Simulation summary

In2CO (P4/mmm) ((001) plane strained biaxially by -2%) was studied in PBE+D4 (remark: doubtful), where its electronic density of states near the Fermi level (within about 0.2 eV) equals 0.158 states/eV per atom.
TaTiSiGe (Pmm2) (constrained to the ZrTiSiGe lattice) was studied in DFT-PBEsol (remark: doubtful), where its electronic density of states near the Fermi level (within about 0.2 eV) equals 0.520 states/eV per atom.
Within DFT-PBEsol, YIn2N3 (Immm) (remark: doubtful: the gap is so narrow that the bands may be inverted) is found to have a directionally averaged hole effective mass (harmonic mean) of 0.452 m_0.
WMo3S8 (P-6m2) was studied in PET-OMat-S+D3(BJ) (machine-learned potential), where its lowest q = 0 optical phonon frequency ν_opt (minus sign if imaginary) equals 17.55 cm^-1.
RhAl (P-6m2) was studied in DFT-PBE, where its volume per atom equals 14 Å³/atom.
Within MACE-MPA-0 (machine-learned potential), Cd2AsCl (P3m1) (-1% uniaxial deformation along [0001]) (remark: doubtful: it relaxed to a cell whose proportions differ from the given one's by over 8%) is found to have an energy relative to the unstrained structure of 0.162 meV/atom and an axial stress under uniaxial loading (tensile positive) of -0.155 GPa.
In3GaO6 (R3) was studied in DFT-PBEsol, where its unit-cell parameter a equals 5.391 Å, its c-axis lattice parameter equals 14.22 Å, its ρ_calc equals 7.101 g/cm^3 and its average nearest-neighbor distance ⟨dNN⟩ equals 2.048 Å.
A two-dimensional crystal of BiSbSeTe2 was studied in rVV10 (remark: doubtful), where its ionization potential (IP) equals 5.4 eV.
Within DFT (LDA), InAlNSb (P3m1) (+2% strain along the [0001] axis, no transverse cell relaxation) is found to have an electronic density of states near the Fermi level (within about 0.2 eV) of 0.249 states/eV per atom, an energy relative to the unstrained structure of 4.080 meV/atom and an axial stress under uniaxial loading (tensile positive) of 2.965 GPa.
Within PBEsol+D3, chalcopyrite CuGaTe2 is found to have an electron effective mass m* of 0.05 m_0.
Within PBE+D4, InAl2As3 (P3m1) is found to have a c33 of 129.9 GPa and a c44 of 30.34 GPa.
Within DFT-PBEsol, antiperovskite La3InN (Pm-3m) (+1.2% biaxial strain in the (001) plane) is found to have a ρ_calc of 6.854 g/cm^3, an average nearest-neighbor distance ⟨dNN⟩ of 2.750 Å, a shortest In–X distance (X in the first shell) of 3.592 Å, a first-shell In bond distance (max.) of 3.624 Å and an out-of-plane strain ε⊥ for the (001) orientation of -0.597 %. In the lab, unstrained La3InN (cubic, Pm-3m) shows a density of 6.821 g/cm³ (calculated from X-ray lattice parameter).
Within DFT-PBE, Be3InPSb2 (P-6m2) (constrained to the Be3InPAs2 lattice) is found to have an electronic density of states near the Fermi level (within about 0.2 eV) of 0.230 states/eV per atom.
Within GW (G0W0 from PBE), rutile TiO2 (P42/mnm) (+1% uniaxial deformation along [001]) (remark: doubtful: the step to a band edge, which was taken from another method's bands, may not hold here) is found to have a calculated band gap Eg of 3.0 eV. Experiment gives unstrained TiO2 (rutile, P42/mnm) a band gap of 3.0 eV (direct).
Within DFT-PBE, rutile SnO2 ((110) plane strained biaxially by +2.4%) (remark: without LO-TO splitting) is found to have a top zone-centre optical mode of 674 cm^-1. In experiments on unstrained SnO2 (rutile, P42/mnm), the highest zone-centre phonon is 779.2 cm⁻¹ (powder, Raman).
Within DFT-PBEsol, TiF3 (Pm-3m) is found to have a volume per atom of 15 Å³/atom. Measurements on TiF3 (R-3c) find a volume of 14.53 Å³/atom (diffraction).
MgZn5O6 (P3m1) (+3% uniaxial strain along [1-100], other dimensions held) was studied in DFT-PBEsol, where its average nearest-neighbor distance ⟨dNN⟩ equals 1.994 Å, its shortest Mg–X distance (X in the first shell) equals 1.983 Å and its first-shell Mg bond distance (max.) equals 2.004 Å.
filled skutterudite LaFe4P12 was studied in DFT-PBEsol (remark: doubtful), where its electronic density of states near the Fermi level (within about 0.4 eV) equals 0.291 states/eV per atom.
L12 ZrIr3 ((001) plane strained biaxially by -0.5%) was studied in DFT-PBE, where its ρ_calc equals 17.71 g/cm^3, its average nearest-neighbor distance ⟨dNN⟩ equals 2.799 Å, its shortest Ir–X distance (X in the first shell) equals 2.799 Å, its first-shell Ir bond distance (max.) equals 2.813 Å and its out-of-plane strain ε⊥ for the (001) orientation equals 0.518 %.
Within DFT (LDA), IrCu2Al3 (Cmmm) (+3.6% biaxial strain parallel to (001), zero out-of-plane strain) is found to have an electronic density of states near the Fermi level (within about 0.2 eV) of 0.281 states/eV per atom, an energy relative to the unstrained structure of 35.06 meV/atom and a mean biaxial stress (tension positive) of 10.89 GPa.
Within DFT (LDA), VWS3Se (P3m1) (constrained to the TaWS3Se lattice) is found to have a total magnetic moment per atom of 0.0 Bohr magnetons per atom.
Within DFT-r2SCAN, NbMo2N3 (P-6m2) ((10-10) plane strained biaxially by +1%) is found to have a c-axis lattice parameter of 17.36 Å, a ρ_calc of 8.704 g/cm^3, an average nearest-neighbor distance ⟨dNN⟩ of 2.197 Å, a shortest Nb–X distance (X in the first shell) of 2.222 Å, a first-shell Nb bond distance (max.) of 2.235 Å and an out-of-plane strain ε⊥ for the (10-10) orientation of -0.816 %.
Within DFT-HSE06, fluorite-type SrCl2 (CaF2-type starting structure) is found to have a calculated band gap Eg of 6.8 eV. In the lab, SrCl2 (Fm-3m) shows a band gap of 7.5 eV.
Within SevenNet-0 (machine-learned potential), Al3BSb4 (P-43m) (-1% uniaxial strain along [001]) is found to have an energy relative to the unstrained structure of 0.244 meV/atom and an axial stress under uniaxial loading (tensile positive) of -0.259 GPa.